## Ti4Ge2SnPb in P2/m
HSE results
bulk modulus: 102 GPa

## cubic Cs₂NaFeBr₆ in Fm3̄m, #225
GGA-PBEsol results
remark: not the ground state
bulk modulus: 19 GPa

## Li2HgGeS2Se2 in Fmm2, on the lattice of Li2HgSiS2Se2
PET-MAD-S 1.6 (machine-learned potential) results
bulk modulus: 44 GPa

## cubic TaPt₃ in Pm3̄m, #221
PET-OMat-S (machine-learned potential) results
bulk modulus: 282 GPa

## trigonal Zn₈S₅Se₂Te in P3m1, #156
Stillinger-Weber (force field) results
bulk modulus: 96 GPa

## monoclinic In₅GaAs₂Sb₄ in Pm, #6
PET-OMAD-S (machine-learned potential) results
bulk modulus: 55 GPa

## hexagonal Rb₂KAs in P6₃/mmc, #194
MACE-MPA-0 (machine-learned potential) results
bulk modulus: 14 GPa

## rhombohedral Ba₂BiBr in R3̄m, #166, in the Ba₂BiI lattice
PET-OMAD-S (machine-learned potential) results
bulk modulus: 13 GPa

## orthorhombic Pd₃Au in Cmmm, #65
r²SCAN results
bulk modulus: 177 GPa

## rhombohedral LuSiO in R3̄m, #166
MACE-MPA-0 (machine-learned potential) results
bulk modulus: 136 GPa

## Sr2LiAuP2 in Pmm2
GGA-PBEsol results
bulk modulus: 57 GPa

## K2TeBr4I2 in C2/m
PET-MAD-S 1.6+D3(BJ) (machine-learned potential) results
bulk modulus: 14 GPa

## cubic BaNbF₆ in Fm3̄m, #225
PET-MAD-S 1.6 (machine-learned potential) results
bulk modulus: 43 GPa

## orthorhombic NaLi₃ZrSe₂S₂ in Cmm2, #35
PET-MAD-S 1.6+D3(BJ) (machine-learned potential) results
bulk modulus: 23 GPa

## hexagonal TaPtSi in P6̄2m, #189
SevenNet-l3i5 (machine-learned potential) results
bulk modulus: 229 GPa

## Lu2S2Te in Immm
GGA-PBEsol results
bulk modulus: 51 GPa

## rhombohedral Mg₂LuSbO₆ in R3, #146, in the Mg₂ScSbO₆ lattice
r²SCAN results
bulk modulus: 190 GPa

## monoclinic CsRbK₂Cl₄ in P2/m, #10
PET-MAD-S 1.6 (machine-learned potential) results
bulk modulus: 16 GPa

## tetragonal Ba₂Ag₂Pd₂Sb₃ in I4̄m2, #119
r²SCAN results
bulk modulus: 58 GPa

## cubic tantalum phosphide (TaP) in Fm3̄m, #225
PET-OMAD-S (machine-learned potential) results
bulk modulus: 195 GPa
lab value: TaP (I41md): bulk modulus 225 GPa (synchrotron XRD in a diamond anvil cell)

## CoAgCu3 in R3m
MACE-MPA-0 (machine-learned potential) results
bulk modulus: 125 GPa

## TiW2 in P63/mmc
EAM (force field) results
bulk modulus: 174 GPa

## CdZn3S3Te in R3m
N12 results
bulk modulus: 64 GPa

## hexagonal Ba₂PdNiSb₂ in P6̄m2, #187
r²SCAN results
bulk modulus: 55 GPa

## MgCdSe2 in P-4m2
MACE-MPA-0 (machine-learned potential) results
bulk modulus: 43 GPa

## cubic Cu₂FeAl in Fm3̄m, #225
EAM (force field) results
remark: not the ground state
bulk modulus: 130 GPa

## tetragonal YMnRuGe₂ in I4̄m2, #119
MACE-MPA-0 (machine-learned potential) results
bulk modulus: 123 GPa

## tetragonal Hf₄Ru₅Zn in P4/mmm, #123
PET-MAD-S 1.6 (machine-learned potential) results
bulk modulus: 162 GPa

## AuMgBi in P3m1
MACE-MPA-0 (machine-learned potential) results
bulk modulus: 46 GPa

## monoclinic MnRu₂Co₃ in C2/m, #12
MACE-MPA-0 (machine-learned potential) results
bulk modulus: 176 GPa

## rhombohedral Sr₂PtNi₃ in R3̄m, #166
GGA-PBEsol results
bulk modulus: 101 GPa

## monoclinic scandium oxyiodide (ScOI) in C2/m, #12
rVV10 results
bulk modulus: 39 GPa